HSE06@PBE gives a two-dimensional structure of H6Na2Se6Sn a theoretical minimum direct band gap of 2.909 eV.
PBEsol gives ordered InP0.5As0.5 [P-4m2] (under uniaxial strain of +2% in the [001] direction) (remark: without LO-TO splitting) an ω_max(Γ) of 293 cm⁻¹.
PBEsol+SOC gives SnO2 (tin(IV) oxide) [P4_2/nmc] a mean atomic volume of 11.4 Å³/atom. In the lab, SnO2 (P42/mnm) shows a volume of 11.91 Å³/atom (diffraction).
PBEsol predicts that BaO6SnSrTi [F-43m] has a crystallographic density Dx of 6.248 g/cm³, an average distance from each atom to its closest neighbor of 2.144 Å, a lattice constant a of 8.032 Å and an average of the 6 shortest interatomic distances from the Sn site of 2.059 Å.
PBE gives CdLa2Sn [Amm2] a mean atomic volume of 32.3 Å³/atom.
PBE predicts that Co2InNi [I4/mmm] (under biaxial strain of -1.2% in the (001) plane) has a strain perpendicular to the (001) plane of 1.647 %.
r2SCAN gives CaCl2 [P42/mnm] (at 1.5 GPa) an electron effective mass m* of 0.87 m0.
HSE06@PBE gives AgLuS2 [I4_1/amd] a theoretical band-gap energy of 1.74 eV.
MACE-MPA-0 (machine-learned potential) predicts that ordered AlP0.5As0.25Sb0.25 [R3m] has an elastic stiffness coefficient c44 of 31.37 GPa, a VRH Poisson's ratio of 0.312, a theoretical Vickers hardness (Hv, empirical model) of 5.154 GPa, a vL (polycrystal) of 6.172 km/s, a vt (polycrystal) of 3.226 km/s and a Debye temperature (elastic) of 376.7 K.
PBE gives ordered Ga0.5Al0.5As0.5Sb0.5 [R3m] (under biaxial strain of +0.8% in the (0001) plane) a lattice constant a of 4.255 Å, a lattice constant c of 20.66 Å, a crystallographic density Dx of 4.511 g/cm³, an average distance from each atom to its closest neighbor of 2.549 Å, a shortest Ga–neighbor distance in the first coordination shell of 2.497 Å and a distance from gallium to the furthest atom in its first coordination sphere of 2.638 Å.
PBE predicts that D019 SnTi3 has an electronic DOS in a window of about ±0.2 eV centered on the Fermi energy of 1.036 states/eV per atom.
MACE-MPA-0 (machine-learned potential) gives MgO8SiTa2 [P2] a ΔHf of -2.93 eV/atom.
r2SCAN gives GaInO3 [R3c] a mean atomic volume of 11.0 Å³/atom. In the lab, GaInO3 (P63/mmc) shows a volume of 11.42 Å³/atom (diffraction).
WC gives CdI3K [Pm-3m] (at p = 2 GPa) a theoretical band-gap energy of 0.00 eV.
HSE06 predicts that AsSbSeTe2 [Cm] (remark: doubtful: the step to a band edge, which was taken from another method's bands, may not hold here) has a theoretical band-gap energy of 0.47 eV.
PBEsol predicts that ordered Hf0.25Zr0.75C [Pm-3m] has an electronic DOS in a window of about ±0.2 eV centered on the Fermi energy of 0.145 states/eV per atom.
MACE-MPA-0 (machine-learned potential) predicts that Sr2FeNbO6 (strontium iron niobate) [P4/mmm] (under biaxial strain of +4.5% in the (110) plane) has an energy difference ΔE with respect to the unstrained lattice of 40.24 meV per atom and a mean in-plane stress (negative in compression) of 10.30 GPa.
PBE gives Cu3Ni3Sn2 [Amm2] (under biaxial strain of -3% in the (001) plane) a lattice constant a of 4.185 Å, a lattice parameter b of 5.285 Å, a lattice constant c of 9.705 Å, a crystallographic density Dx of 9.348 g/cm³, an average distance from each atom to its closest neighbor of 2.563 Å and a shortest Sn–neighbor distance in the first coordination shell of 2.617 Å.
PBEsol gives MgHgSe2 [P-4m2] a theoretical minimum direct band gap of 0.537 eV.
SevenNet-0 (machine-learned potential) gives CSi3 [P3m1] (-1% biaxial strain in the (0001) plane) an energy difference ΔE with respect to the unstrained lattice of 0.926 meV per atom and a mean in-plane stress (negative in compression) of -1.006 GPa.
PBEsol predicts that Fe (elemental iron) [Fm-3m] (remark: doubtful) has an elastic stiffness coefficient c44 of 269.8 GPa, a VRH Poisson's ratio of 0.250, a vL (polycrystal) of 7.814 km/s, a vt (polycrystal) of 4.510 km/s and a Debye temperature (elastic) of 695.3 K. Experiment gives Fe (Im-3m) a longitudinal speed of sound of 5960 m/s and a Debye temperature of 464 K (single crystal, from elastic constants, from literature single-crystal elastic constants). Experiment gives Fe (bcc, Im-3m) a Poisson's ratio of 0.293. Experiment gives Fe (cubic) a transverse speed of sound of 3.23 km/s (0 K).
GW (G0W0 from LDA) predicts that ordered AlP0.5As0.5 [P3m1] has a theoretical band-gap energy of 2.20 eV.
PBE gives ordered MgSn0.5Si0.5N2 [I-4] (under biaxial strain of +0.75% in the (100) plane) a lattice constant c of 8.956 Å, a crystallographic density Dx of 4.153 g/cm³, an average distance from each atom to its closest neighbor of 1.901 Å, a shortest Si–neighbor distance in the first coordination shell of 1.778 Å, a distance from silicon to the furthest atom in its first coordination sphere of 1.779 Å and a strain perpendicular to the (100) plane of -0.763 %.
PET-OMat-S (machine-learned potential) gives HfN4NbTiV [P2/m] a mean atomic volume of 10.4 Å³/atom.